Simulation summary

LDA run on damiaoite (PtIn2), substitutional tantalum impurity at the indium site, x_Ta = 12.5% (remark: doubtful: the k-mesh, or the interpolation on it, may be too coarse) finished: DOS near EF (about ±0.4 eV) = 0.385 states/eV per atom
N12-SX run on ZrSe2 (R-3m), sheet, 1 layer finished: valence band maximum below the vacuum level = 6.0 eV; vs measured: ZrSe2 (P-3m1): ionisation energy = 6.12 eV (single crystal, (001) face, photoemission)
HSE06 run on Ge3 Ta4 V1 (101) surface (I4/mcm), t_film = 11.1 Å finished: DOS near EF (about ±0.2 eV) = 0.338 states/eV per atom
PBEsol run on Al1 Cu1 Pt1 (110) surface (F-43m), t_film = 6.1 Å finished: E_surf = 1.3 J/m2
r2SCAN run on Ga2 Pt1 Zr1 (Pnma) finished: unit cell dimension a = 6.623 Å, cell length b = 4.082 Å, cell parameter along the c axis = 9.904 Å, mass per unit volume = 10.56 g cm⁻³, mean nearest-neighbour (NN) spacing = 2.621 Å, minimum atomic pair distance r_min = 2.538 Å
HSE06 run on Bi1 Mg5 (10-10) surface (P-62m), t_film = 19.2 Å finished: DOS near EF (about ±0.2 eV) = 0.388 states/eV per atom
MACE-MPA-0 (machine-learned potential) run on Ce1 Mg1 Sn2 (I-42m) finished: arithmetic mean of the Voigt and Reuss shear moduli = 26.38 GPa, Young's modulus E in the Hill approximation = 67.67 GPa, elastic stiffness constant C11 = 87.96 GPa, elastic stiffness constant C12 = 33.32 GPa, elastic stiffness constant C13 = 36.16 GPa, elastic stiffness constant C33 = 79.81 GPa
HSE06+D3 run on MgMoF6 (C2/m), sheet, 2 layers finished: electron affinity χ = 5.5 eV
HSE06 run on Al1 Ta1 (110) surface (I4_1/amd), t_film = 11.1 Å (remark: doubtful: it includes the strain energy of another functional's geometry) finished: E_surf = 2.4 J/m2
HSE06 run on Ba4 Cu1 Ge4 Mg1 O14 (P-4) finished: total magnetic moment per atom = 0.0 Bohr magnetons per atom
HSE06 run on Au1 Ba2 P1 (R-3m), neutral interstitial hydrogen, supercell of 28 atoms finished: calculated widest band gap in the vicinity of the Fermi level = 1.159 eV, calculated energy of the lowest unoccupied state relative to the highest occupied state = 0.000 eV
r2SCAN+D3(BJ) run on Mo2 S10 W3 (Cm) finished: ΔHf = -1.0 eV/atom
LDA run on MgLaGa2Al (I-4m2), (100) surface, 6.5 Å film (remark: doubtful: it includes the strain energy of another functional's geometry) finished: E_surf = 1.3 J/m2
LDA run on Ca1 Ge1 Ir2 Si1 (100) surface (I4mm), t_film = 8.2 Å finished: DOS near EF (about ±0.2 eV) = 0.403 states/eV per atom
r2SCAN run on O2 Ru1 (C2/m) finished: mean atomic volume = 11 Å3/atom; vs measured: O2 Ru1 (P42/mnm): volume = 10.45 Å³/atom (diffraction)
r2SCAN run on Al7 Ti1 (C2/m) finished: DOS near EF (about ±0.4 eV) = 0.466 states/eV per atom
PBEsol run on In1 Pd1 (Pm-3m), substitutional manganese impurity at the palladium site, 1 of 16 replaced (remark: doubtful) finished: net spin magnetic moment per cell = 2.368 μB
SevenNet-0 (machine-learned potential) run on CsRhSe2 (P-3m1) finished: arithmetic mean of the Voigt and Reuss shear moduli = 17.87 GPa, Young's modulus E in the Hill approximation = 47.90 GPa, elastic stiffness constant C11 = 87.71 GPa, elastic stiffness constant C12 = 47.08 GPa, elastic stiffness constant C13 = 30.40 GPa, elastic stiffness constant C33 = 66.95 GPa
mBEEF run on MnN (Fm-3m), Br substituting for N, 1 in 16 (remark: not the ground state) finished: DOS near EF (about ±0.4 eV) = 0.479 states/eV per atom, spin polarisation near the Fermi level = 15.87 %, net spin magnetic moment per cell = 54.21 μB, largest on-site spin moment = 3.514 μB
v2-sregTM run on Pd1 Ru1 Zr2 (110) surface (P4/mmm), t_film = 6.8 Å finished: DOS near EF (about ±0.2 eV) = 0.732 states/eV per atom
HSE06 run on Ti1 W1 (R3) (remark: doubtful: the average over energy may be far from the value at the Fermi level itself, and can even change the other way) finished: DOS near EF (about ±0.4 eV) = 0.620 states/eV per atom
HSE06 run on Au3 K1 Sn3 (010) surface (Pmmn), t_film = 11.5 Å finished: DOS near EF (about ±0.2 eV) = 0.319 states/eV per atom
r2SCAN run on Cd1 Hg1 Se1 Te1 (Pmc2_1), substitutional phosphorus impurity at the tellurium site, x_P = 25% finished: unit cell dimension a = 4.405 Å, cell length b = 7.671 Å, cell parameter along the c axis = 7.280 Å, average distance from the dopant site to its 4 nearest neighbors = 2.502 Å, relative change in volume per atom = -4.526 %
HSE06 run on Cu3 Ru1 Y4 (110) surface (P4/mmm), t_film = 9.6 Å finished: DOS near EF (about ±0.2 eV) = 0.663 states/eV per atom